Computed values

Task: estimate the PBEsol+DMFT at 600 K, paramagnetic result for rhombohedral Fe₃Zn₂O₈ (R3̄m, rhombohedral) (double counting: following, kelvin: 600).
Answer: DMFT band gap in the paramagnetic phase 0.6 eV, maximum single-axis long-lived local moment of the paramagnetic phase from DMFT 3.9 μ_B and largest instantaneous local magnetic moment along one axis from DMFT 3.99 μ_B

Experiment gives Ca3BN3 (P4/mmm) a volume of 14.78 Å³/atom (diffraction).
Task: estimate the r2SCANh result for Ca3BN3 (P4/mmm).
Answer: volume 14.6 Å3/atom

Task: estimate the HSEsol result for rhombohedral BiNaTe₂ (R3̄m, rhombohedral).
Answer: heat of formation -0.60 eV per atom

Task: estimate the r2SCAN meta-GGA result for orthorhombic AlKP₂S₆ (Fdd2, orthorhombic).
Answer: volume 26.1 Å3/atom

Q: What does DFT (PBE) give for monoclinic PdPS (C2/c, monoclinic)?
A: The volume is 20.6 Å3/atom.

Q: What does r2SCAN+D4 give for C2NCl3 (R3m)?
A: The calculated Eg is 4.80 eV.

Task: estimate the r2SCAN meta-GGA result for monoclinic LaKGeSe₄ (P2₁, monoclinic).
Answer: volume 30.6 Å3/atom

Task: estimate the r2SCAN meta-GGA result for monoclinic MnCoCs₂S₄ (C2/c, monoclinic).
Answer: volumetric mass density 3.62 g cm⁻³, energy relative to the most stable decomposition products -17 meV per atom and E_coh 3.70 eV per atom